Calculated properties

KPtF3 (Pm-3m) was studied in DFT-r2SCAN, where its theoretical E_g^dir equals 1.68 eV.
BiI (P2₁/m) was studied in DFT-HSE06, where its theoretical E_g^dir equals 1.47 eV. When BiI (C2/m) is measured, the band gap is 0.14 eV (ARPES on cleaved).
Cs5(O2)F5 (Cmmm) was studied in HSE06+D3, where its theoretical E_g^dir equals 3.79 eV, its ρ_calc equals 4.22 g/cm3 and its E_hull (compound itself excluded from the hull) equals 68 meV/atom.
Within r2SCAN+U+rVV10, KVCl₃ (Pnma) is found to have a theoretical E_g^dir of 3.40 eV.
Lu₂CuPS₂ (R3m) was studied in DFT-HSE06, where its theoretical E_g^dir equals 2.29 eV.
Within DFT-HSE06, RbNa₂BO₃ (Pmmn) is found to have a theoretical E_g^dir of 4.53 eV.
Cs2P4S11 (C2) was studied in DFT-HSE06, where its theoretical E_g^dir equals 3.53 eV.
TlAg₂PO₄ (I4̄2m) was studied in DFT-HSE06, where its theoretical E_g^dir equals 3.38 eV, its ρ_calc equals 7.00 g/cm3 and its E_hull (compound itself excluded from the hull) equals -6 meV/atom.
Within r2SCAN+rVV10, Fe4Cl13 (P-1) is found to have a theoretical E_g^dir of 0.98 eV.
Within r2SCAN+U, Fe₂VO₅ (Cc) is found to have a theoretical E_g^dir of 1.35 eV.
Tl2AgTaS4 (C2/c) was studied in DFT-HSE06, where its theoretical E_g^dir equals 3.14 eV.
LuAuSe₂ (Pnnm) was studied in DFT-HSE06, where its theoretical E_g^dir equals 2.11 eV.
Rb₃Nd₂Ag₃O₆ (R3̄) was studied in DFT-HSE06 (remark: 4f levels left out), where its theoretical E_g^dir equals 3.77 eV.
B2 SrO was studied in DFT-HSE06, where its theoretical E_g^dir equals 4.39 eV. In experiments on SrO (NaCl structure, Fm-3m), the smallest direct gap is 5.79 eV (2 K, at X).
Within r2SCAN+rVV10, MgFe₂O₄ (P3̄m1) is found to have a theoretical E_g^dir of 1.44 eV.
Within DFT-HSE06, LaCuS₂ (P2₁/c) is found to have a theoretical E_g^dir of 2.19 eV.
Within HSEsol, Cs₂P₃ (Fmmm) is found to have a theoretical E_g^dir of 1.38 eV and a ρ_calc of 3.43 g/cm3.
Within DFT-HSE06, SrCaSi (Pnma) is found to have a theoretical E_g^dir of 0.86 eV.
Cu₂ZnTiSe₄ (I4̄) was studied in DFT-HSE06, where its theoretical E_g^dir equals 1.97 eV.
Within DFT-HSE06, Cu₂S (P1̄) is found to have a theoretical E_g^dir of 1.64 eV. Measurements on Cu2S (monoclinic low chalcocite, P21/c) find a smallest direct gap of 1.47 eV (nanostructure, film, UV-visible reflectance).
Cs₂BiInF₆ (C2/m) was studied in DFT-HSE06, where its theoretical E_g^dir equals 1.99 eV.
MnCN₂ (P6₃/mmc) was studied in DFT-HSE06, where its theoretical E_g^dir equals 3.80 eV.
Cu₃TaTe₄ (P4̄3m) was studied in DFT-HSE06, where its theoretical E_g^dir equals 2.28 eV.
Within DFT-HSE06, TiIrBi (F-43m) is found to have a theoretical E_g^dir of 1.38 eV.